First-principles data

[GGA-PBEsol] α-SSn in #62, +1.2% isotropic strain within the (010) plane (remark: doubtful: it relaxed to a cell whose proportions differ from the given one's by over 8%): volume = 23.8 Å³/atom; vs experiment: unstrained SSn (Pnma): volume = 24.19 Å³/atom (diffraction)